We ran BEEF-vdW on 4H hexagonal Ag and found that its electronic DOS in a window of about ±0.4 eV centered on the Fermi energy is 0.274 states/eV per atom.

We ran r2SCAN on the (100) face of Ga3N2P [C2] (15.2 Å slab) and found that its EA is 4.30 eV.

When a neutral Ni antisite on the Sb site (4-fold site) in La2IrNi4Sb3 [P-4m2] (relative to the pure elements, supercell of 30 atoms) is calculated with r2SCAN, the formation energy E_f is 1.44 eV.

We ran r2SCAN on Sn substituting for Sb (site 3 of 3) in In2Ga2PSb3 [Pmm2] (1 in 12) and found that its length of lattice vector a is 4.309 Å, its b-axis length is 4.372 Å, its cell length c is 12.52 Å, its average distance from the impurity site to the 4 nearest atoms is 2.685 Å and its atomic volume change ΔΩ/Ω_0 is -0.106 %.

We ran r2SCAN on K2TaSnO6 [Fm-3m] and found that its electronic DOS in a window of about ±0.4 eV centered on the Fermi energy is 0.498 states/eV per atom.

When a Cu substitutional on Ni in Li2NiO6I [R3] (on 1 of 4 sublattice sites) is calculated with PBEsol+DMFT, the largest screened d-shell local moment in the paramagnetic phase is 1.644 Bohr magnetons and the largest unscreened (instantaneous) d-shell local moment is 1.759 Bohr magnetons.

We ran PBEsol on a neutral As vacancy (4-fold site) in Sr2Pd4As3 [C2] (36-atom cell, from the pure elements) and found that its formation energy E_f is 2.93 eV.

When a neutral Te vacancy (3-fold site) in LaZrTe3 [C2/m] (supercell of 30 atoms) is calculated with HSEsol, the electronic DOS in a window of about ±0.4 eV centered on the Fermi energy is 0.462 states/eV per atom.

When the (110) face of Li2CaGe [Fm-3m] (6.9 Å slab) is calculated with LDA, the electronic DOS in a window of about ±0.2 eV centered on the Fermi energy is 0.265 states/eV per atom.

When the (001) face of Sr2Sc2O5 [C2/m] (11.1 Å slab) is calculated with r2SCAN, the EA is 1.59 eV.

We ran SevenNet-l3i5 (machine-learned potential) on Ge4SeS3 [Cm] (remark: doubtful: it includes the strain energy of another functional's geometry) and found that its mixing energy relative to GeS and GeSe in the P3m1 structure is 0.416 meV per atom.

We ran PBEsol on La5AgPb3 [P63/mcm] and found that its electronic DOS in a window of about ±0.4 eV centered on the Fermi energy is 1.034 states/eV per atom, its Hill-averaged shear modulus G_H is 23.24 GPa, its E_Hill is 60.50 GPa, its stiffness matrix element C11 is 95.69 GPa, its stiffness matrix element C12 is 46.89 GPa and its stiffness matrix element C13 is 31.35 GPa.

When Zr2Co2Sn [Cmmm] is calculated with LDA (remark: doubtful: it includes the strain energy of another functional's geometry), the E_f is -0.51 eV/atom.

We ran optB88-vdW on a F substitutional on O (next to 3 Co and 1 Cu) in Cu2CoCrO4 [C2/m] (on 1 of 16 sublattice sites) and found that its theoretical largest energy gap near the Fermi level is 0.399 eV and its theoretical energy gap between occupied and unoccupied states is 0.000 eV.

We ran TASK on CsKS [Pnma] and found that its median ħω of optical transitions is 8.967 eV.

When a neutral Cd antisite on the Te site (next to 4 Cd) in Mg3Cd3Se4Te2 [P3m1] (supercell of 48 atoms) is calculated with r2SCAN, the average outward breathing displacement of the defect's nearest neighbours is -0.004 Å and the maximum atomic displacement in the host lattice is 0.181 Å.

We ran r2SCAN on a neutral Si vacancy (site 1 of 9) in Ge7Si9 [Cm] (supercell of 48 atoms) (remark: doubtful: the moment doesn't fit the electron count, so bands are partly filled on this k-mesh) and found that its net μ_spin per cell is 0.750 Bohr magnetons and its maximum site-projected spin moment is 0.197 Bohr magnetons.

We ran PBEsol on CuIn6Sb2 [P-62m] and found that its E_f is 0.03 eV/atom.

We ran r2SCAN on the (100) face of Zr2AuGe2 [P4/mbm] (13.6 Å slab) and found that its work function Φ is 3.55 eV.

When a neutral Ga vacancy in FeCoGaSi [F-43m] (supercell of 32 atoms) is calculated with WC, the electronic DOS in a window of about ±0.4 eV centered on the Fermi energy is 0.430 states/eV per atom.

We ran r2SCAN on SrAu4In [F-43m] and found that its E_f is -0.45 eV/atom.

We ran EAM (force field) on Pd [Cmcm] and found that its volume is 14.8 A^3/atom. When Pd (Fm-3m) is measured, the volume is 14.75 Å³/atom (diffraction).

When a P substitutional on N in Fe3PtN [R-3m] (on 1 of 7 sublattice sites) is calculated with r2SCAN+rVV10, the electronic DOS in a window of about ±0.4 eV centered on the Fermi energy is 0.638 states/eV per atom, the spin polarization around the Fermi energy is -69.77 %, the net μ_spin per cell is 61.01 Bohr magnetons and the maximum site-projected spin moment is 2.787 Bohr magnetons.

We ran HSE06 on the (100) surface of La3NiCu3 [C2/m] (10.0 Å film) and found that its work function Φ is 3.03 eV.